Computed values

AuSn$_{2}$ (space group Fm-3m), fixed PtSn$_{2}$ cell; rSCAN; D(E) averaged from about 0.2 eV below to about 0.2 eV above E$_{F}$: 0.456 states/eV per atom; mean Fermi speed: 10.61 10⁵ m/s
TiSn$_{3}$Te$_{8}$ (space group R-3m); SevenNet-0 (machine-learned potential); shear modulus (VRH average): 3.25 GPa; VRH Young's modulus: 8.92 GPa; single-crystal elastic constant C11: 19.50 GPa; single-crystal elastic constant C12: 10.47 GPa; single-crystal elastic constant C13: 7.52 GPa; single-crystal elastic constant C33: 15.95 GPa
ZrTa$_{4}$C$_{5}$ (space group C2/m), +2.4% isotropic strain within the (001) plane; PET-MAD-S 1.6 (machine-learned potential); E$_{strain}$: 20.70 meV/atom; ⟨σ$_{∥}$⟩ (tension positive): 11.78 GPa
ordered Mg$_{0.5}$Zn$_{0.5}$O (space group I4$_{1}$/amd), +1% uniaxial deformation along [100]; HSE06@PBE; computed band gap E$_{g}$: 3.79 eV; vs measured: Mg0.5Zn0.5O (alloy): band gap = 4.5 eV (film)
InNbC$_{2}$ (space group P6$_{3}$mc), -3% isotropic strain within the (0001) plane; PBEsol; relative change in the (0001) interplanar spacing: 3.125 %
BeCdHgSe$_{3}$ (space group P3m1); r2SCAN+SOC; cell volume per atom: 24.8 Å^3/atom
ordered Si$_{0.5}$Sn$_{0.5}$ (space group P6$_{3}$/mmc); GFN1-xTB (tight binding) (remark: doubtful: it relaxed to a cell whose proportions differ from the given one's by over 8%); cell volume per atom: 18.9 Å^3/atom
In$_{3}$GaSe$_{3}$S (space group P3m1), +2.4% uniaxial deformation along [11-20]; PBE+D3(BJ); E$_{strain}$: 2.872 meV/atom; uniaxial stress σ (positive in tension): 1.398 GPa
ordered Mg$_{0.4}$Zn$_{0.6}$O (space group Imm2), +2% strain along the [100] axis, no transverse cell relaxation; MACE-MPA-0 (machine-learned potential); E$_{strain}$: 3.011 meV/atom; uniaxial stress σ (positive in tension): 3.834 GPa
HgZn$_{2}$S$_{3}$ (space group P3m1), -1% isotropic strain within the (0001) plane; r²SCAN; computed band gap E$_{g}$: 0.68 eV
ZrIr$_{3}$B$_{2}$ (space group P6/mmm); SevenNet-l3i5 (machine-learned potential); single-crystal elastic constant C44: 108.4 GPa; VRH Poisson's ratio: 0.372; polycrystalline longitudinal elastic wave velocity v$_{l}$: 5.116 km/s; polycrystalline transverse sound velocity: 2.307 km/s; Debye temperature Θ$_{D}$ from the average sound velocity: 327.7 K
AlSb$_{2}$PTe$_{5}$ (space group P-3m1), P-3m1-ordered, unlike-pair fraction 0%; LDA (remark: doubtful: it includes the strain energy of another functional's geometry); enthalpy of formation: -0.05 eV per atom
zincblende aluminum arsenide (space group F-43m); PBE; cell volume per atom: 23.5 Å^3/atom; vs measured: volume = 22.67 Å³/atom (diffraction)
MnVO$_{4}$ (space group Cmcm), +1.5% uniaxial deformation along [100]; LDA; D(E) averaged from about 0.4 eV below to about 0.4 eV above E$_{F}$: 0.426 states/eV per atom; spin polarization around the Fermi energy: -69.86 %; maximum site-projected spin moment: 1.943 Bohr magnetons; E$_{strain}$: 1.284 meV/atom; uniaxial stress σ (positive in tension): 2.669 GPa
ordered HgS$_{0.8}$Se$_{0.2}$ (space group R3m); MACE-MPA-0 (machine-learned potential); enthalpy of formation: -0.15 eV per atom
SnPtSe$_{4}$ (space group P2/c), -2.4% uniaxial deformation along [010]; rev-vdW-DF2; E$_{strain}$: 4.317 meV/atom; uniaxial stress σ (positive in tension): -2.432 GPa
BaPd$_{2}$PSb (space group P4mm), fixed BaPd$_{2}$PAs cell; PBEsol; mean nearest-neighbor separation: 2.659 Å; average of the 5 shortest interatomic distances from the Sb site: 2.696 Å
TiNbGe$_{2}$ (space group Pmm2); RPBE; D(E) averaged from about 0.2 eV below to about 0.2 eV above E$_{F}$: 0.519 states/eV per atom; mean Fermi speed: 5.181 10⁵ m/s
CrFePd$_{2}$P$_{2}$ (space group P-62m); PBEsol; total magnetic moment per atom: 0.83 μB per atom
ordered MoS$_{1.5}$Se$_{0.5}$, atomically thin sheet, +1% in-plane biaxial strain; PBEsol (remark: doubtful); ionization potential: 5.60 eV
Pb$_{3}$CdSeTe$_{3}$ (space group Amm2); PET-MAD-S 1.6 (machine-learned potential); cell volume per atom: 33.6 Å^3/atom
ScGe2SbTe5 (space group P3m1), -3% biaxial strain in the (0001) plane; rev-vdW-DF2; lattice parameter a: 4.087 Å; unit cell dimension c: 17.47 Å; density ρ: 6.241 g/cc; mean nearest-neighbor separation: 2.901 Å; shortest Te–neighbor distance in the first coordination shell: 2.862 Å; maximum distance from Te to its first-shell neighbors: 3.254 Å
lead titanate (PbTiO$_{3}$) (space group Amm2); LDA; direction-averaged hole mass m$_{h}$ (harmonic mean): 0.423 m₀
Ti$_{3}$MoN$_{2}$ (space group Imm2); r²SCAN (remark: doubtful: it includes the strain energy of another functional's geometry); enthalpy of formation: -1.18 eV per atom
barium titanate (BaTiO$_{3}$) (space group Amm2), +2.4% isotropic strain within the (001) plane; PBE; computed band gap E$_{g}$: 2.22 eV; vs measured: BaTiO3 (P4mm): band gap = 3.3 eV (n-type)
Cs6NiO4 (space group P63mc); r²SCAN; total magnetic moment per atom: 0.18 μB per atom
Si$_{3}$C (space group P-4m2), +3.6% biaxial strain in (001), no Poisson relaxation; r2SCAN+D3(BJ); D(E) averaged from about 0.2 eV below to about 0.2 eV above E$_{F}$: 0.051 states/eV per atom
Ge$_{3}$C$_{2}$ (space group Imm2); rev-vdW-DF2; D(E) averaged from about 0.2 eV below to about 0.2 eV above E$_{F}$: 0.157 states/eV per atom
ordered Sc$_{0.5}$Al$_{0.5}$N (space group P4/mmm); MACE-MPA-0 (machine-learned potential); shear modulus (VRH average): 152.6 GPa; VRH Young's modulus: 373.1 GPa; single-crystal elastic constant C11: 460.8 GPa; single-crystal elastic constant C12: 77.43 GPa; single-crystal elastic constant C13: 146.5 GPa; single-crystal elastic constant C33: 359.9 GPa
Na$_{2}$HCl (space group R-3m), -2.4% isotropic strain within the (0001) plane; r²SCAN; cell volume per atom: 17.7 Å^3/atom
La$_{2}$NiS$_{4}$ (space group I4/mmm), -3% uniaxial deformation along [001]; HSE06; maximum site-projected spin moment: 0.702 Bohr magnetons
ordered In$_{0.5}$Ga$_{0.5}$N (space group P3m1), +1.5% uniaxial deformation along [1-100]; r²SCAN (remark: without LO-TO splitting); maximum zone-center phonon frequency (no LO-TO splitting): 657 cm⁻¹